Simulation summary

According to PET-MAD-S 1.6 (machine-learned potential), hafnium nitride [P63mc, hexagonal] (P = 5 GPa) has a volume of 14 Å³/atom. In the lab, HfN (Fm-3m) at ambient pressure shows a volume of 11.53 Å³/atom (diffraction).

At the PBE level, vacancy-ordered double perovskite rubidium hexachlorostannate shows a volume of 31 Å³/atom. Experimentally, Rb2SnCl6 (Fm-3m) has a volume of 28.94 Å³/atom (diffraction).

At the SevenNet-0 (machine-learned potential) level, PbSiGe [Cm, monoclinic] (remark: doubtful: it relaxed to a cell whose proportions differ from the given one's by over 8%) shows a volume of 29 Å³/atom.

At the SCC-DFTB (tight binding) level, R8 silicon (uniaxially strained by +0.5% along [0001]) shows a volume of 18 Å³/atom. When unstrained Si (Fd-3m) is measured, the volume is 20.02 Å³/atom (300 K, diffraction).

According to PET-OMat-S (machine-learned potential), HfZrTi2O8 [P2, monoclinic] (uniaxially strained by +1% along [010]) has a volume of 12 Å³/atom.

At the PBEsol level, orthorhombic Ca2Si [Pnma] (-1% uniaxial strain along [010]) shows a volume of 27 Å³/atom.

According to PBE, Ga3AlSb3As [Amm2, orthorhombic] has a volume of 28 Å³/atom.

According to LDA, Hg2SnSe4 [I-4, tetragonal] (biaxial ε∥ = -3%, (001) plane) has a volume of 26 Å³/atom. Experimentally, unstrained Hg2SnSe4 (I-4) has a volume of 27.55 Å³/atom (diffraction).